Crystal, Space group, System, Theory, Remark, Result, observed
MgSi3, P-6m2, -, DFT-PBEsol, doubtful, mean magnitude of the group velocity on the Fermi surface 11.64 10⁵ m/s, -
W2CO, P-6m2, -, DFT-r2SCAN, doubtful: it includes the strain energy of another functional's geometry, formation enthalpy -0.3 eV/atom, -
TiS2, -, "sheet, on the lattice of ZrS2", DFT-r2SCAN, doubtful, lowest optical-branch frequency at the BZ center (negative for an imaginary mode) -51.87 1/cm, -
Co2B, I4/mcm, -, DFT-PBE, -, average DOS within approximately ±0.2 eV of the Fermi level 1.037 states/eV per atom; spin polarization near the Fermi level -48.50 %; largest single-site spin moment (m_max) 0.881 μB, "ordered moment = 0.81 μB (single crystal, for Co, magnetometry)"
ordered CdSe0.5Te0.5, R3m, (0001) plane strained biaxially by +1%, bond-order (force field), -, lowest optical-branch frequency at the BZ center (negative for an imaginary mode) 56.43 1/cm, -
AlB2-type hafnium diboride, P6/mmm, at 16 GPa, MS2, -, average DOS within approximately ±0.2 eV of the Fermi level 0.092 states/eV per atom, -
ordered Ta0.5Nb0.5P, P4/mmm, -, PET-MAD-S 1.6 (machine-learned potential), -, volume per atom 16 Å³ per atom, -
ordered In0.75Al0.25P, P-43m, (001) plane strained biaxially by -2.4%, DFT-r2SCAN, -, lowest optical-branch frequency at the BZ center (negative for an imaginary mode) 67.33 1/cm; average ε∞ 8.840, -
Mn2PCl, Cm, (001) plane strained biaxially by +1.2%, DFT-r2SCAN, -, net magnetization 0.0 μB per atom, -
SmO, P63/mmc, at 12 GPa, DFT-PBE, -, crystal density 8.143 g cm⁻³; avg. NN distance rNN 2.311 Å; minimum pair distance r_min around Sm sites 2.311 Å, -
ordered Ge0.125Si0.875, Cm, at 0.5 GPa, Tersoff (force field), without LO-TO splitting, highest optical phonon frequency at Γ 534 1/cm, -
TiSi2NbC4, P3m1, (0001) plane strained biaxially by -2.4%, DFT-PBEsol, -, average DOS within approximately ±0.2 eV of the Fermi level 0.319 states/eV per atom; energy relative to the unstrained structure 18.80 meV/atom; mean in-plane stress (negative in compression) -10.82 GPa, -